At the HSE06 level, CuGaW2O6 in R3 (-0.8% biaxial strain in the (0001) plane) shows a near-Fermi-level density of states (DOS, window half-width ≈ 0.2 eV) of 0.366 states/eV per atom, an energy relative to the unstrained structure of 1.286 meV per atom and a half-trace of the in-plane stress tensor (compression negative) of -2.588 GPa.
According to r2SCAN, Co2AlSi2 in P-3m1 has an enthalpy of formation of -0.48 eV/atom.
According to PET-MAD-S 1.6 (machine-learned potential), Cu4Si in I4/m (+2.25% uniaxial strain along [001]) has an energy relative to the unstrained structure of 1.335 meV per atom and a uniaxial stress σ (positive in tension) of 1.539 GPa.
According to PBEsol, Tl2ZrF6 in P-3m1 (+3% biaxial strain in the (0001) plane, other dimensions held) has a calculated direct band gap of 5.011 eV.
According to HSE12s, NiS2 in P-3m1 (on the lattice of NiSe2) has a calculated energy band gap of 0.00 eV. When unstrained NiS2 (cubic pyrite, Pa-3) is measured, the band gap is 0.3 eV (300 K, optical studies).
At the PBEsol level, ordered Rb0.5K1.5O in P-4m2 shows an enthalpy of formation of -1.05 eV/atom.
At the HSE06 level, Na2LiGaI4 in I4/mmm shows a V/N of 33.2 A^3/atom.
At the PBEsol level, Ti6Al3C2N in Cm (+2.4% biaxial strain in the (010) plane, other dimensions held) shows a lowest ω_opt(Γ) (< 0 if imaginary) of 151.6 cm-1.
According to HISS, tetragonal SrWO4 (+1.5% uniaxial strain along [110], other dimensions held) has a calculated energy band gap of 6.83 eV.
According to HSE06+D3(BJ), SiTe2 in Ibam (at 6 GPa) has a near-Fermi-level density of states (DOS, window half-width ≈ 0.2 eV) of 0.153 states/eV per atom.
According to SG4, NbCo4Al in F-43m has a K0 of 240 GPa.
According to HISS, ordered BeMg0.5Cd0.5Se2 in I-4 has a calculated energy band gap of 3.84 eV.
At the PBEsol level, AgAu3C4N4S4 in Pm shows a calculated energy band gap of 1.25 eV.
According to PBEsol, Mg3Hf2TiIr3Ga3 in Imm2 has a lowest ω_opt(Γ) (< 0 if imaginary) of 66.24 cm-1.
At the rVV10 level, ordered Sb2Te2Se0.5S0.5 in P2/m shows an isotropic shear modulus μ (Hill approximation) of 20.51 GPa, a Young's modulus E in the Hill approximation of 51.58 GPa and a VRH Poisson's ratio of 0.257.
According to r2SCAN, FrBiF6 in R-3 (remark: doubtful: two programs disagree under PBEsol) has a cell length a of 8.080 Å.
At the HSE06 level, sinoite (Si2N2O) shows a calculated direct band gap of 6.607 eV.
According to PBEsol, Ta3MoCo2 in Fmm2 (remark: without LO-TO splitting) has a highest optical phonon frequency at Γ of 348 cm-1.
According to HSE06, ScAgIn in Amm2 has a near-Fermi-level density of states (DOS, window half-width ≈ 0.4 eV) of 0.565 states/eV per atom and a highest Gamma-point phonon wavenumber of the calculated cell of 219.0 cm-1.
According to HSE06, CdS in R3m has a calculated energy band gap of 2.16 eV. Measurements on CdS (wurtzite, P63mc) find a band gap of 2.42 eV (at Γ).
At the r2SCAN level, Al3PAs2 in P6_3mc (-2% uniaxial strain along [1-100]) shows a V/N of 21.8 A^3/atom.
At the HSE06 level, GaB4P4Sb in Imm2 (remark: doubtful) shows a calculated direct band gap of 0.375 eV.
According to r2SCAN, Mg5SSe4 in Immm (at 8 GPa) has a maximum first-shell S–neighbour separation r_max of 2.622 Å and a ΔV/V of -9.068 %.
According to PBEsol+SOC, LiLu2RuO6 in P2_1/c has a largest atomic spin magnetic moment of 1.895 μB and a maximum magnitude of the site-projected orbital moment of 0.024 μB.
At the r2SCAN+D4 level, Cs2Al2SeS3 in Pm shows a calculated energy band gap of 3.65 eV.
According to r2SCAN, ordered Mg0.25Zn0.75S0.25Te0.75 in Pm has a V/N of 27.3 A^3/atom.
At the r2SCAN level, MoZn2Ga in P4/mmm shows a V/N of 14.3 A^3/atom.
According to HSE06, Al2B3P4Sb in R3m has a calculated direct band gap of 1.777 eV and a hole effective mass (harmonic mean over directions) of 0.337 m₀.
According to vdW-DF2, CuAgZnGeS4 in I-4 (+1.12% shear strain between [110] and [001]) has an energy relative to the unstrained structure of 0.259 meV per atom and a τ of 0.329 GPa.
At the HSE06 level, CaCd2ZnSe4 in R3m (at 1 GPa) shows a V/N of 28.4 A^3/atom.
At the SevenNet-l3i5 (machine-learned potential) level, ZnPtH6 in R-3 (remark: without LO-TO splitting) shows a highest optical phonon frequency at Γ of 1802 cm-1.
At the PBEsol level, Y3Ga in Pm-3m shows a near-Fermi-level density of states (DOS, window half-width ≈ 0.2 eV) of 1.204 states/eV per atom, a ⟨vF⟩ of 2.918 10⁵ m/s, a ħω_p (directional average) of 3.802 eV and a ρ0λ averaged over transport directions of 11.84 10⁻¹⁶ Ω m².